DFT results

Cu$_{3}$Al$_{2}$Sn [Amm2] / r2SCAN / ΔE$_{f}$: 0.03 eV/atom
Ti5Zn2Al [I4/mmm] / r2SCAN / near-Fermi-level density of states (DOS, window half-width ≈ 0.2 eV): 0.986 states/eV per atom / isotropic shear modulus μ (Hill approximation): 59.35 GPa / modulus of elasticity (Hill average): 152.5 GPa / elastic modulus C$_{11}$: 173.9 GPa / elastic modulus C$_{12}$: 79.86 GPa / elastic modulus C$_{13}$: 99.27 GPa
CoNi$_{5}$Cu$_{4}$ [P4/mmm] / r2SCAN (remark: doubtful: the average over energy may be far from the value at the Fermi level itself, and can even change the other way) / near-Fermi-level density of states (DOS, window half-width ≈ 0.2 eV): 0.884 states/eV per atom
rhombohedral KNbO3 [R3m], -1.5% biaxial strain in the (11-20) plane / HSE06 (remark: doubtful) / hole effective mass (harmonic mean over directions): 1.467 m_e
orthorhombic inverse perovskite Ca$_{3}$SiO [Pnma], ε_[100] = -0.75%, uniaxial / PBEsol / volume: 20.2 Å^3/atom [expt.: unstrained Ca3SiO (Pnma): volume = 20.98 Å³/atom (diffraction)]
HgBe$_{2}$S$_{2}$Te [P3m1] / r²SCAN-L / near-Fermi-level density of states (DOS, window half-width ≈ 0.4 eV): 0.268 states/eV per atom
ScAl$_{6}$BSb$_{8}$ [P3m1] / SevenNet-l3i5 (machine-learned potential) / isotropic shear modulus μ (Hill approximation): 14.59 GPa / modulus of elasticity (Hill average): 39.92 GPa / elastic modulus C$_{11}$: 68.34 GPa / elastic modulus C$_{12}$: 37.38 GPa / elastic modulus C$_{13}$: 38.00 GPa / elastic modulus C$_{33}$: 94.68 GPa
AuAgPd$_{2}$In$_{2}$ [P3m1], +1% equibiaxial strain in (0001) / r2SCAN / lattice parameter a: 4.649 Å / c-axis length: 5.685 Å / calculated density: 11.66 g cm⁻³ / average nearest-neighbor distance: 2.806 Å / distance from palladium to the closest atom in its first coordination shell: 2.780 Å / longest Pd bond length in the first coordination shell: 3.393 Å
Au2InGa2 [P63/mmc], +1% uniaxial strain along [0001] / r2SCAN / near-Fermi-level density of states (DOS, window half-width ≈ 0.2 eV): 0.308 states/eV per atom / E$_{strained}$ − E$_{unstrained}$: 0.760 meV atom⁻¹ / uniaxial stress σ (positive in tension): 1.268 GPa
CaMg$_{5}$As$_{4}$ [P-3m1], -1% equibiaxial strain in (0001) / PBEsol / hole effective mass (harmonic mean over directions): 0.210 m_e / E$_{strained}$ − E$_{unstrained}$: 1.828 meV atom⁻¹ / mean in-plane stress σ$_{∥}$ (positive = tensile): -1.332 GPa
Be$_{2}$Mg$_{3}$Se$_{2}$Te$_{3}$ [R3m], -1% equibiaxial strain in (0001) / r2SCAN / volume: 26.0 Å^3/atom
Pb$_{2}$CdSnTe$_{4}$ [R3m], pressure: 0.5 GPa / PBEsol / volume: 30.8 Å^3/atom
Ni2GaSnAl [Cm] / HSE06 / near-Fermi-level density of states (DOS, window half-width ≈ 0.4 eV): 0.184 states/eV per atom
InGa$_{6}$As$_{5}$P$_{2}$ [Imm2] / PBEsol / ΔE$_{f}$: -0.30 eV/atom
RbCoO2 [P63/mmc] / PBEsol (remark: without LO-TO splitting) / top zone-centre optical mode: 562 cm^-1
Ir$_{2}$Ag$_{3}$Cu$_{2}$ [C2/m] / LDA / near-Fermi-level density of states (DOS, window half-width ≈ 0.2 eV): 0.960 states/eV per atom
MgAu$_{4}$P$_{2}$ [P4$_{2}$/mnm] / r2SCAN / ΔE$_{f}$: -0.05 eV/atom
Be$_{2}$Hg$_{3}$SSe$_{4}$ [R3m] / BEEF-vdW / ΔE$_{f}$: -0.21 eV/atom
BaZn$_{2}$Bi$_{2}$ [I4/mmm], uniaxially strained by +1.5% along [110], zero transverse strain / PBEsol (remark: doubtful) / E$_{strained}$ − E$_{unstrained}$: 0.982 meV atom⁻¹
In2Ga2P3As [Pm], +0.75% biaxial strain in the (001) plane / r2SCAN / longest P bond length in the first coordination shell: 2.562 Å / strain perpendicular to the (001) plane: -0.370 %
Ba6SbP5 [P31m] / r2SCAN / ΔE$_{f}$: -1.20 eV/atom
Pt$_{2}$Se$_{3}$ [R-3m] / r²SCAN+rVV10 / volume: 19.5 Å^3/atom
ordered La$_{2}$Ni$_{3}$RhSi$_{0.5}$Ge$_{3.5}$ [I-42m] / SevenNet-0 (machine-learned potential) / volume: 17.6 Å^3/atom
CdSb$_{2}$ [P-3m1] / LDA / lowest zone-center optical phonon frequency (negative if imaginary): 84.08 cm^-1
MoRuGe [P-6m2] / PBEsol / volume: 14.3 Å^3/atom
Cr$_{4}$Ga [I4/m] / PBEsol / average nearest-neighbor distance: 2.373 Å / lattice parameter a: 5.420 Å / c-axis length: 4.038 Å / average Cr-site bond length (12 nearest neighbors): 2.576 Å
CSi$_{7}$ [P-4m2] / LDA / near-Fermi-level density of states (DOS, window half-width ≈ 0.2 eV): 0.046 states/eV per atom
Sc$_{5}$PSe$_{4}$ [I4/m] / MACE-MPA-0 (machine-learned potential) / volume: 20.2 Å^3/atom
Ba$_{2}$ScAl$_{3}$O$_{8}$ [P3] / PBEsol / calculated E$_{g}$: 3.74 eV
ordered NiMoSi$_{1.5}$Ge$_{0.5}$ [P4mm] / r2SCAN / lattice parameter a: 3.036 Å / c-axis length: 11.18 Å / calculated density: 7.510 g cm⁻³ / average nearest-neighbor distance: 2.528 Å
chlorine [Cmce], pressure: 6 GPa / vdW-DF-cx / lowest zone-center optical phonon frequency (negative if imaginary): 49.62 cm^-1
C$_{4}$H$_{8}$N$_{2}$O$_{2}$Se [P-1], pressure: 1.5 GPa / HSE06+D3 / calculated E$_{g}$: 3.21 eV